Computed values

1. RbReO4 (I41/a), +3% biaxial strain in the (100) plane: DFT-HSE06 calculated Eg (direct) 5.818 eV
2. trigonal CdSnSe2 (P3m1), on the lattice of PbCdSe2: DFT (LDA) calculated Eg (direct) 0.723 eV
3. tetragonal CdPb2S3 (I4/mmm), +1.5% biaxial strain in the (110) plane, other dimensions held: AM05 calculated Eg (direct) 1.042 eV
4. monoclinic CoAsO4 (C2/m): DFT-HSE06 calculated Eg (direct) 4.463 eV
5. monoclinic SnGa2In2O8 (C2/m): GW (G0W0 from r2SCAN) calculated Eg (direct) 3.215 eV
6. CS2 (P42/mnm): rVV10 calculated Eg (direct) 2.668 eV
7. trigonal Bi3ScSb2Te9 (P3m1): DFT (LDA) calculated Eg (direct) 0.227 eV
8. rhombohedral NiCaF6 (R-3), +2.4% biaxial strain in the (11-20) plane: DFT-HSE06 calculated Eg (direct) 4.353 eV, median optical transition energy E_med 6.938 eV, energy difference ΔE with respect to the unstrained lattice 1.794 meV atom⁻¹, direction-averaged in-plane stress σip (positive for tension) 1.372 GPa
9. tetragonal CuSrSF (P4/nmm): DFT-HSE06 calculated Eg (direct) 3.072 eV; vs measured: band gap 3.1 eV
10. Hg3MgS4 (Amm2), +1.2% shear strain between [001] and [010]: DFT-HSE06 calculated Eg (direct) 1.121 eV, energy difference ΔE with respect to the unstrained lattice 0.312 meV atom⁻¹, shear stress 0.325 GPa
11. monoclinic NbNO2F6 (C2/m), at 1 GPa: DFT (LDA) calculated Eg (direct) 3.828 eV
12. trigonal ScYCs2Se4 (P-3m1), on the lattice of Cs2YScS4: DD-PBE0 calculated Eg (direct) 3.128 eV
13. rhombohedral PtHf2Se6 (R-3): DFT (LDA) calculated Eg (direct) 0.998 eV
14. rhombohedral Co2LiIO6 (R3): DFT-HSE06 calculated Eg (direct) 2.392 eV
15. CdSiAsP (I212121): DFT-HSE06 calculated Eg (direct) 1.887 eV
16. cubic Ag15P4S16Cl3 (I-43d): optB86b-vdW calculated Eg (direct) 1.299 eV